DFT results

We ran PBE on PbTiO₃ (space group Pm3̄m, no. 221) (using the PbZrO₃ cell parameters) (remark: doubtful) and found that its electron effective mass m* is 0.79 m₀. When Ga₃AlB₂N₆ (space group Amm2, no. 38) is calculated with HSE06@PBE, the computed Eg^dir is 3.301 eV. When B20 CoSi (biaxially strained by +1% in the (001) plane, cell otherwise fixed) is calculated with GFN1-xTB (tight binding), the lowest Γ-point phonon frequency excluding acoustic modes (imaginary reported as negative) is 158.1 cm-1. When MnFeNi₂ (space group Pmmm, no. 47) (biaxially strained by -1.2% in the (001) plane) is calculated with PBEsol, the a-axis lattice constant is 2.446 angstrom, the unit cell dimension b is 3.492 angstrom, the unit cell dimension c is 4.986 angstrom, the ρ is 8.896 g/cm^3, the mean nearest-neighbour (NN) spacing is 2.446 angstrom and the shortest Mn–neighbor distance in the first coordination shell is 2.446 angstrom. We ran r²SCAN on Sr2HfNbO6 (space group P4/mmm) (at 9 GPa) and found that its mean atomic volume is 13.0 Å3/atom. We ran LDA on Hf₄CN₃ (space group Pm3̄m, no. 221) (biaxially strained by -1% in the (001) plane) and found that its near-Fermi-level density of states (DOS, window half-width ≈ 0.2 eV) is 0.267 states/eV per atom. When B20 MnSi (space group P2₁3, no. 198) is calculated with rSCAN, the net magnetization is 1.01 μ_B/atom. When it is measured, the saturation moment per atom is 0.2 μB (cubic B20, single crystal, SQUID magnetometry). When CdMnS₂ (space group C2/m, no. 12) (biaxially strained by +3% in the (001) plane) is calculated with PBE, the net magnetization is 0.00 μ_B/atom.